DFT results

AlAsInSb(11-20) surface (P3m1) (8.7 Å thick) was studied in DFT-PBEsol, where its E_vac − E_CBM equals 3.90 eV.

Within rVV10, CoCl2 (cobalt chloride) (C2/m) is found to have a largest atomic spin magnetic moment of 2.475 μ_B. Measurements on CoCl2 (R-3m) find an ordered moment of 3 μB (for Co, neutron diffraction).

Within PBE0@PBE, GeO4Sn(010) surface (P2_1/c) (7.5 Å thick) is found to have an ionization energy of 9.21 eV.

ilmenite-type magnesium metagermanate was studied in DFT (LDA), where its cell volume per atom equals 9.5 Å3/atom. Experiment gives it a volume of 9.67 Å³/atom (diffraction).

wurtzite-derived magnesium germanium nitride(100) surface (10.9 Å thick) was studied in DFT (LDA), where its ionization energy equals 5.10 eV.

The neutral O_{i} defect in Al2AsP (P-4m2) (32 atoms/cell) was studied in DFT-PBEsol, where its maximum host-atom displacement Δr_max equals 0.436 Å.

A free-standing 2D crystal of brucite H2MgO2 (P-3m1) (3-layer slab) was studied in PBE+D3(BJ), where its E_vac − E_CBM equals 1.12 eV.

Ba2BiCaN (P4/mmm) was studied in DFT (LDA), where its Γ-point frequency of the computational cell's topmost phonon branch equals 186.9 cm⁻¹.

Within DFT-PBE, the (100) surface of TiSiO4 (Pmn21) (4.2 Å film) is found to have an ionization energy of 6.63 eV.

As3Cd4Cs(11-20) surface (R-3m) (11.2 Å thick) was studied in PET-OMAD-S (machine-learned potential), where its surface energy per unit area equals 0.38 J m-2.

Within DFT-PBEsol, the Bi_{Si} defect in GePt2Si (P2_1/m) (on 1 of 8 sublattice sites) is found to have a substitution energy of 2.20 eV.

The neutral Vac_{Lu} defect in LuAsO4 (lutetium arsenate) (I4_1/amd) (48 atoms/cell) was studied in r²SCAN+rVV10, where its net μ_spin per cell equals 3 μ_B and its largest atomic spin magnetic moment equals 0.251 μ_B.